Computed values

PBE+D3(BJ) predicts that WMoSe₄ (space group Pmma) (-1% equibiaxial strain in (100)) has a strain energy of 3.089 meV atom⁻¹ and an average in-plane normal stress (+ tensile, − compressive) of -2.360 GPa.
PBE predicts that GaAlO₃ (space group R3m) has a calculated energy band gap of 2.8 eV. In experiments on GaAlO3 (alloy, R-3c), the band gap is 6.45 eV (film, XPS energy-loss onset).
PBE gives AsTe (space group Fm3̄m) (+1% equibiaxial strain in (111)) (remark: doubtful) an average DOS within approximately ±0.2 eV of the Fermi level of 0.577 states/eV per atom and a Fermi-surface average of vF of 14.16 10⁵ m/s.
PBEsol gives rock-salt CaS (under 2 GPa) a calculated energy band gap of 2.1 eV. In the lab, CaS (Fm-3m) at ambient pressure shows a band gap of 4.41 eV.